Calculated properties

At the Boltzmann equation in the hybrid HSE06 level, CuCoO2 delafossite (temperature: 300, grain: 20) shows an average κ_L at 300 K (HSE06, BTE) of 125.93 W/(m K), a κ_L along the lowest-κ direction at 300 K (HSE06, BTE) of 119.36 W/(m K), a κ_ph anisotropy ratio (max/min, 300 K, HSE06-BTE) of 1.08, an average phonon linewidth-to-frequency ratio at 300 K from the Boltzmann transport equation with HSE06 of 0.54 %, an off-diagonal share of the lattice thermal conductivity at 300 K in an HSE06 BTE calculation of 0.06 % and an orientation-averaged phonon thermal conductivity at 300 K for a crystallite size of 20 nm, calculated with the HSE06 hybrid functional of 19.8 W/(m K).
At the HSE06 level, zinc antimonate (ZnSb2O6) [P42/mnm, no. 136] shows a calculated E_g (direct) of 2.77 eV and a calculated E_gap with SO coupling of 2.77 eV. In the lab, it shows a band gap of 3.35 eV (powder, UV-vis diffuse reflectance) and a band gap of 3.31 eV (single crystal, 295 K, UV-vis absorption edge).
According to r2SCAN+rVV10, ordered Sn0.125Ge0.875Te [R3m, no. 160] has a cell volume per atom of 27.9 Å3/atom.
At the Boltzmann transport with scattering in proportion to the density of states (r2SCAN's bands fitted to HSE06's, with spin-orbit coupling) level, NaAc3GeTe3 [Pm-3m, no. 221] shows a S (undoped, T = 300 K, τ⁻¹ ∝ DOS) of -2 μV K⁻¹, a Seebeck coefficient at 300 K and an electron concentration of 10²⁰ cm⁻³ with a scattering rate proportional to the density of states of -11 μV K⁻¹ and a Seebeck coefficient α at 300 K for 10²⁰ cm⁻³ hole doping with relaxation time τ ∝ 1/DOS of 17 μV K⁻¹.
At the r2SCAN with the gap of HSE06, with independent particles level, half-Heusler HfCoSb [F-43m] shows a k (film, λ = 365 nm) of 2.45 and a 365 nm refractive index (RI) of the film of 4.68.
According to r2SCAN, of the electrons alone, at long wavelengths, NaSmRhTaO6 [P21/m, no. 11] has a refraction index of 2.532 and a birefringence of 0.089.
At the derived from AMSET without the carriers' screening of phonons (r2SCAN's bands fitted to HSE06's, with spin-orbit coupling), and from the phonons' Boltzmann equation (r2SCAN+rVV10) level, barium polonide (BaPo) [P63/mmc, no. 194] (temperature: 900, bands: hse06, carriers: electrons, doping: 19) shows a maximum n-type thermoelectric figure of merit at 900 K (κ_L scaled from 300 K) of 0.83.
According to strained cells' stresses (r2SCAN+rVV10), CaGe3Te4 [R3m, no. 160] (temperature: 600, bands: hse06, carriers: holes, doping: 19) has a longitudinal modulus used as AMSET input of 60 GPa.
According to r2SCAN+rVV10, ScGeSe3 [R-3] has a G of 20 GPa and an elastic modulus (E) of 50 GPa.
At the Boltzmann equation in PET-OMat, on a structure that the potential relaxed and DFT didn't level, EuTa2WS6 [P6322, no. 182] (temperature: 300) shows a relative weight of the Wigner coherence term in κ_lat at 300 K (BTE with an ML interatomic potential) of 1.32 %, a relative weight of the four-phonon channel in the scattering of phonons that carry heat, from MLIP-based Boltzmann transport at 300 K of 9.1 %, a Λ_50 at 300 K (phonon BTE, MLIP) of 43.2 nm, a κ_L along a at 300 K (MLIP, BTE) of 8.73 W/(m K), a MLIP-based phonon thermal conductivity in the b direction at 300 K from Boltzmann transport theory of 8.73 W/(m K) and a MLIP-based BTE lattice thermal conductivity along c at 300 K of 2.19 W/(m K).
At the HSEsol level, CdZnP4 [C2] shows a cell volume per atom of 21.6 Å3/atom.
According to HSE06, rock-salt barium oxide [Fm-3m, no. 225] has a calculated energy band gap of 3.30 eV. In the lab, BaO (Fm-3m) shows a band gap of 3.9 eV.